Simulation summary

Calculations on monoclinic cerous phosphate with HSE06+D3 yield an elastic stiffness c33 of 201 GPa, an elastic stiffness c44 of 54.3 GPa and an elastic stiffness c66 of 49.1 GPa.

Measurements on WSi2 (I4/mmm) find a shear modulus of 204 GPa, a Young's modulus of 438 GPa (tetragonal), a Poisson's ratio of 0.14, a C11 of 442.8 GPa, a C12 of 121.7 GPa and a C13 of 81 GPa. Calculations on C11b tungsten silicide with vdW-DF3-opt2 yield a polycrystalline shear modulus G of 191 GPa, an isotropic Young's modulus of 446 GPa, a ν_iso of 0.164, an elastic stiffness c11 of 425 GPa, an elastic stiffness c12 of 118 GPa and an elastic stiffness c13 of 93.6 GPa.